Calculated properties

With DFT (r2SCAN), we obtain for Ga substituting for Mg in MgVO3 (Cmcm) (1 in 6) an a of 5.247 Å, a lattice parameter b of 10.08 Å, a cell parameter along the c axis of 5.245 Å, a mean distance between the dopant and its 5 nearest neighbours of 1.936 Å and a ΔV_atom/V_atom of 0.014 %.

With hybrid DFT (HSE06), we obtain for Li1 Na1 O2 Zn1 (C2/m) an a of 10.75 Å, a lattice parameter b of 3.265 Å, a cell parameter along the c axis of 6.711 Å, a theoretical density of 3.651 g/cm^3, an average distance from each atom to its closest neighbor of 1.984 Å and a β (conventional cell) of 100.6 deg.

Calculations on Co2 Ga2 Ge1 (P-3m1) with DFT (r2SCAN) yield an a of 3.953 Å and a cell parameter along the c axis of 4.909 Å.

Calculations on Be1 Na1 Sb1 (P63/mmc) with hybrid DFT (HSE06) yield an a of 4.142 Å, a cell parameter along the c axis of 9.318 Å, a theoretical density of 3.689 g/cm^3, an average distance from each atom to its closest neighbor of 2.707 Å and a closest atom–atom distance of 2.391 Å. Measurements on Be1 Na1 Sb1 (P63/mmc) find a = 4.144, c = 9.32 Å (diffraction) and a density of 3.71 g/cm³ (Ni2In type, directly measured density).

With DFT (r2SCAN), we obtain for substitutional S on the N site (site 2 of 5) in Al4 As1 Ga2 N5 (Cm) (1 out of 10) an a of 19.07 Å, a lattice parameter b of 3.277 Å, a cell parameter along the c axis of 5.162 Å, a mean distance between the dopant and its 4 nearest neighbours of 2.400 Å and a ΔV_atom/V_atom of 9.098 %.

Calculations on Hf substituting for Mo in Mo3Ir (Pm-3n) (16.7% Hf) with DFT (r2SCAN) yield an a of 5.026 Å, a mean distance between the dopant and its 14 nearest neighbours of 2.923 Å and a ΔV_atom/V_atom of 3.651 %.

Calculations on MgScRhZn (F-43m) with DFT (r2SCAN) yield an a of 6.421 Å.

Calculations on indium(II) sulfide (Pnnm) with DFT (r2SCAN) yield an a of 4.697 Å, a lattice parameter b of 10.67 Å and a cell parameter along the c axis of 3.964 Å. Experimentally, it has a = 4.443, b = 10.642, c = 3.94 Å (diffraction, on the paper's own axes).

With DFT (r2SCAN), we obtain for substitutional Al on the Sn site in Si9 Sn1 (I-4) (1 out of 4) an a of 8.742 Å, a cell parameter along the c axis of 5.531 Å, a mean distance between the dopant and its 4 nearest neighbours of 2.454 Å and a ΔV_atom/V_atom of -0.763 %.

Calculations on Pt1 Sr1 Zn1 (P-6m2) with DFT (r2SCAN) yield an a of 4.337 Å and a cell parameter along the c axis of 4.357 Å.

Calculations on P2 S7 (P-1) with HSE06+D3 yield an a of 6.253 Å, a lattice parameter b of 6.524 Å and a cell parameter along the c axis of 11.38 Å.

Calculations on Al2 Au1 La1 Pt1 (P4/nmm) with DFT (r2SCAN) yield an a of 4.407 Å, a cell parameter along the c axis of 10.40 Å, a theoretical density of 9.616 g/cm^3, an average distance from each atom to its closest neighbor of 2.698 Å and a closest atom–atom distance of 2.480 Å.

Calculations on Al1 Ga2 Sb3 (Cc) with DFT (r2SCAN) yield an a of 7.532 Å, a lattice parameter b of 13.05 Å, a cell parameter along the c axis of 7.534 Å and a β (conventional cell) of 109.5 deg.

Calculations on substitutional Sb on the Si site (site 5 of 6) in Ge2 Si3 Sn2 (P1) (1 out of 12) with DFT (r2SCAN) yield an a of 4.190 Å, a lattice parameter b of 7.168 Å, a cell parameter along the c axis of 12.37 Å, a mean distance between the dopant and its 4 nearest neighbours of 2.711 Å and a ΔV_atom/V_atom of 2.371 %.

Calculations on S4 Se4 Sn3 V1 (P2/m) with r2SCAN+D3(BJ) yield an a of 6.407 Å, a lattice parameter b of 3.655 Å and a cell parameter along the c axis of 12.03 Å.

Calculations on Cu1 Ga1 Zr1 (F-43m) with DFT (r2SCAN) yield an a of 5.956 Å, a theoretical density of 7.057 g/cm^3, an average distance from each atom to its closest neighbor of 2.579 Å and a closest atom–atom distance of 2.579 Å.

Calculations on AgHg2GaSe4 (I-42m) with DFT (r2SCAN) yield an a of 6.096 Å, a cell parameter along the c axis of 11.72 Å, a theoretical density of 6.823 g/cm^3, an average distance from each atom to its closest neighbor of 2.518 Å and an average distance d_avg from Se to the 4 nearest atoms of 2.610 Å.

Calculations on substitutional Br on the Se site (site 5 of 5) in Hg6 S1 Se5 (P1) (1 out of 10) with DFT (r2SCAN) yield an a of 4.375 Å, a lattice parameter b of 7.597 Å, a cell parameter along the c axis of 11.57 Å, a mean distance between the dopant and its 4 nearest neighbours of 3.016 Å and a ΔV_atom/V_atom of 2.416 %.

Calculations on Ti5In3 (P63/mcm) with DFT (r2SCAN) yield an a of 8.059 Å and a cell parameter along the c axis of 5.441 Å.

Calculations on a (010) thin film of Mo2 Rh1 Ta3 (roughly 13 Å in thickness, corresponding to a {110} face of the cubic parent) with DFT-PBEsol yield an a of 3.208 Å, a lattice parameter b of 4.483 Å, an average distance from each atom to its closest neighbor of 2.700 Å and a separation of the outermost nuclei along the surface normal of 11.04 Å.

Calculations on substitutional P on the Te site in Cu4 Te4 Ti1 (I-42m) (1 out of 16) with DFT (r2SCAN) yield an a of 5.910 Å, a cell parameter along the c axis of 12.01 Å, a mean distance between the dopant and its 5 nearest neighbours of 2.304 Å and a ΔV_atom/V_atom of -1.909 %.

Calculations on B2 Ga1 In1 N4 (I-42m) with hybrid DFT (HSE06) yield an a of 4.074 Å and a cell parameter along the c axis of 8.785 Å.

With DFT (r2SCAN), we obtain for substitutional Cd on the Ca site (12-fold site) in B2 Ca3 Pd9 Sn1 (P-3m1) (1 out of 6) an a of 5.810 Å, a cell parameter along the c axis of 9.063 Å, a mean distance between the dopant and its 12 nearest neighbours of 2.905 Å and a ΔV_atom/V_atom of -0.904 %.

With DFT (r2SCAN), we obtain for S substituting for F in CuF3 (R-3c) (1 in 24) an a of 4.830 Å, a cell parameter along the c axis of 13.23 Å, a mean distance between the dopant and its 2 nearest neighbours of 2.240 Å and a ΔV_atom/V_atom of -5.088 %.